Calculated properties

* Gd2OS2 in P2_1/c, #14, (110) face, 10.6 Å thick film: DFT-r2SCAN ionization potential (IP) 4.94 eV
* CuIrS2 in P2/m, #10, (100) face, 17.7 Å thick film: DFT-r2SCAN ionization potential (IP) 3.89 eV
* BaBeHP in P3m1, #156: PBEsol+D3(BJ) harmonic mean of the directional hole effective masses 1.753 m_0
* NbMnRuIr in F-43m, (110) surface, 6.5 Å film: DFT-HSE06 (remark: doubtful: it includes the strain energy of another functional's geometry) surface energy per unit area 2.67 J/m^2
* B-O5V2, vanadium-site ruthenium (Ru(V)), substituted fraction x = 1/8: BLYP net spin magnetization integrated over the cell 3 μB, maximum local spin moment 1.487 μB
* cubic Laves phase Co2Ti, titanium-site hafnium (Hf(Ti)), substituted fraction x = 1/8: r²SCAN+rVV10 density of states within about 0.4 eV of the Fermi energy 1.299 states/eV per atom
* CoGaHfNi in F-43m, #216, gallium-site germanium (Ge(Ga)), substituted fraction x = 1/8: DFT-PBEsol density of states within about 0.4 eV of the Fermi energy 0.804 states/eV per atom, maximum local spin moment 0.000 μB
* ilmenite-type O3TiZn, (10-11) face, 12.5 Å thick film: DFT-HSE06 surface energy per unit area 1.11 J/m^2
* La2Mn4RhB4 in Fmmm: DFT-PBEsol ΔHf -0.36 eV per atom
* VIrAl2 in Fm-3m, Pt substituting for Ir, 1 in 8: DFT-r2SCAN cell length a 6.075 angstrom, average distance from the dopant site to its 8 nearest neighbors 2.665 angstrom, per-atom volume change ΔV/V0 0.208 %
* MgPd8 in I4/mmm, #139, (100) face, 4.1 Å thick film: DFT-r2SCAN WF 4.46 eV
* CaCu2Si in P63/mmc, Pt substituting for Cu, 1 in 16: PET-OMat-S (machine-learned potential) substitution energy E_sub -1.25 eV
* GeMoO2 in R-3m, #166, (11-20) face, 4.2 Å thick film: BLYP (remark: doubtful: it includes the strain energy of another functional's geometry) surface energy per unit area 0.74 J/m^2
* LaLiPtSn in F-43m, #216, platinum-site palladium (Pd(Pt)), substituted fraction x = 1/8: WC calculated largest eigenvalue gap in the neighborhood of the Fermi level 0.588 eV, calculated energy gap between occupied and unoccupied states 0.588 eV
* C5Ti4W4 in R3m, #160, titanium-site zirconium (Zr(Ti)) (3-fold site), substituted fraction x = 1/8: DFT-r2SCAN density of states within about 0.4 eV of the Fermi energy 0.445 states/eV per atom
* Al4CuRu, film, in (100) orientation,, thickness ~12 Å, In replacing the outermost Al atoms: HISS WF 4.16 eV
* SSn in P2_12_12_1, #19: HISS calculated E_gap 2.04 eV [measured: SSn (herzenbergite, Pnma): band gap 1.1 eV (indirect)]
* AuCu2Mg3Y3 in P-62m, #189, (10-10) face, 12.8 Å thick film: r²SCAN+SOC WF 3.11 eV
* RbCrC2O6 in R-3, neutral Cr vacancy, 40-atom cell: TASK net spin magnetization integrated over the cell 6.019 μB, maximum local spin moment 2.672 μB
* Pu3Si2 in P4/mbm, #127: DFT-PBEsol cell length a 7.328 angstrom, cell length c 4.014 angstrom [measured: a = 7.483, c = 4.048 Å (X-ray diffraction)]
* BS2Se3Y6 in C2/m, #12: DFT-PBEsol V/N 21.5 Å³ per atom
* NbRu2Al in Fm-3m, Cr substituting for Al, 1 in 8: DFT (LDA) density of states within about 0.4 eV of the Fermi energy 0.283 states/eV per atom, spin polarization ratio near the Fermi energy 34.01 %, net spin magnetization integrated over the cell 2.288 μB, maximum local spin moment 2.142 μB
* Ba6Ga2O in P2_1/c, #14, barium-site lanthanum (La(Ba)) (site 1 of 3), substituted fraction x = 1/24: DFT-r2SCAN substitution energy E_sub -0.22 eV
* Sr2Cu2Zn in C2/m: HISS calculated E_gap 0.00 eV